Crystal & Space group & System & Method & Result & observed \\
\hline
NiTi4N3 & P63/mmc & - & r²SCAN & shear modulus 104 GPa; Young's modulus 271 GPa & - \\
SrMoAs$_2$ & I$\bar{4}$2d & - & r2SCAN+rVV10 & net moment 0.50 μB per atom & - \\
HfGeAs$_2$ & P2$_1$/m & - & r2SCAN+rVV10 & energy of formation -0.61 eV per atom & - \\
ZnCo$_2$HfO$_6$ & Pna2$_1$ & spin polarization neglected & r2SCAN+U & volume 10.2 Å³ per atom & - \\
MnP-type platinum silicide & - & - & r²SCAN & density 12.29 g/cm³; energy above competing phases -32 meV/atom; cohesive energy 5.86 eV/atom; states at Fermi level 0.22 per eV per atom & density 12.4 g/cm³ (MnP type) \\
Cs$_2$PbO$_3$ & Cmcm & - & r2SCAN+rVV10 & volume 22.1 Å³ per atom & - \\
Bi$_3$ScMo$_2$O$_{12}$ & C2/c & - & HSE06 & energy of formation -1.92 eV per atom & - \\
iron(III) oxide & R$\bar{3}$ & - & r2SCAN+U & shear modulus 85 GPa; Young's modulus 219 GPa & Fe2O3 (R-3c): shear modulus 91 GPa, Young's modulus 228 GPa (298 K) \\
Ti5N4 & I4/m & - & r²SCAN & volume 10.5 Å³ per atom & - \\
zirconium silicate & P2/c & - & r²SCAN & density 5.27 g/cm³; cohesive energy 6.86 eV/atom & ZrSiO4 (phase not stated): density 4.7 g/cm³ \\
Sc$_3$In$_3$N$_2$O$_2$F$_{20}$ & P$\bar{1}$ & - & a fit to the RPA's screening (on r2SCAN's bands) & inverse range of the screening 1.38 Å⁻¹ & - \\
KV$_2$NSe$_2$ & P4/mmm & - & r²SCAN & net moment 0.00 μB per atom & - \\
(ClO$_2$F)(ClO$_3$F) & P2$_1$2$_1$2$_1$ & - & r2SCAN+rVV10 & density 2.34 g/cm³; cohesive energy 2.32 eV/atom & - \\
Sc$_5$Ni$_2$Sb & I4/mcm & spin polarization neglected & r²SCAN & volume 19.8 Å³ per atom & - \\
NaMnRuF$_6$ & P4$_2$nm & - & r2SCANh & calculated band gap 2.17 eV & - \\
Be$_{19}$B$_2$C$_9$ & R3m & - & r2SCANh & calculated band gap 0.77 eV & - \\